First-principles data

ZrTi5N6 (C2/m, No. 12), +2% (001) biaxial strain | PBE+SOC | density of states within about 0.4 eV of the Fermi level 0.440 states/eV per atom
Ti8N5 (P-4m2, No. 115), -1.5% (100) biaxial strain | GGA-PBEsol | density of states within about 0.4 eV of the Fermi level 0.542 states/eV per atom | energy relative to the unstrained cell 6.280 meV/atom | mean in-plane stress, positive in tension -6.112 GPa
TiHf2NbO8 (Pmmm, No. 47), +1.2% (100) biaxial strain | GGA-PBEsol (remark: doubtful) | density of states within about 0.4 eV of the Fermi level 0.274 states/eV per atom | spin polarisation near the Fermi level 22.33 %
GaPN2 (P-62m, No. 189) | rSCAN | density of states within about 0.4 eV of the Fermi level 0.257 states/eV per atom
WNiSi (Amm2, No. 38), under +3% shear between [010] and [100] | GGA-PBEsol | density of states within about 0.4 eV of the Fermi level 0.614 states/eV per atom
VSnS4 (P2/m, No. 10) | rVV10 (remark: not the ground state) | density of states within about 0.4 eV of the Fermi level 0.516 states/eV per atom | largest spin moment on one atom 0.865 μB
ZrTa3C4 (C2/m, No. 12), +1% (001) biaxial strain | r2SCAN meta-GGA | density of states within about 0.4 eV of the Fermi level 0.281 states/eV per atom | energy relative to the unstrained cell 4.821 meV/atom | mean in-plane stress, positive in tension 6.671 GPa
LuCu6Al6 (Immm, No. 71), +0.8% (001) biaxial strain | GGA-PBE | density of states within about 0.4 eV of the Fermi level 0.279 states/eV per atom | energy relative to the unstrained cell 1.232 meV/atom | mean in-plane stress, positive in tension 1.855 GPa
CoAg (P-6m2), spins ferromagnetic | revPBE | density of states within about 0.4 eV of the Fermi level 1.000 states/eV per atom | spin polarisation near the Fermi level -70.64 % | largest spin moment on one atom 1.842 μB
Zr3NbSe8 (Pmm2, No. 25) | DFT-LDA | density of states within about 0.4 eV of the Fermi level 0.284 states/eV per atom
kagome LuMn6Sn6 (P6/mmm) | DFT-LDA | density of states within about 0.4 eV of the Fermi level 0.655 states/eV per atom | spin polarisation near the Fermi level 1.19 % | largest spin moment on one atom 2.030 μB [observed: ordered moment = 2.15 μB (for Mn, roughly, at 2 K, by neutron diffraction)]
Ta3Nb5N8 (Imm2, No. 44), uniaxially strained by +1.2% along [001] | LAK | density of states within about 0.4 eV of the Fermi level 0.157 states/eV per atom
MnCoNi2 (Pmmm) | AM05 | density of states within about 0.4 eV of the Fermi level 1.330 states/eV per atom | largest spin moment on one atom 2.589 μB
YMn6Sn6 (P6/mmm, No. 191) | GGA-PBEsol | density of states within about 0.4 eV of the Fermi level 0.594 states/eV per atom | spin polarisation near the Fermi level -15.10 % | largest spin moment on one atom 2.283 μB [observed: ordered moment = 1.95 μB (single crystal, for Mn, 1.5 K, single-crystal neutron diffraction)]
ZrNbCN (P4mm, No. 99), uniaxially strained by +1.5% along [001] | r2SCAN meta-GGA | density of states within about 0.4 eV of the Fermi level 0.371 states/eV per atom | uniaxial stress, positive in tension 7.090 GPa
W2Sn2S5Te3 (P3m1, No. 156), -1% (0001) biaxial strain | DFT-LDA | density of states within about 0.4 eV of the Fermi level 0.252 states/eV per atom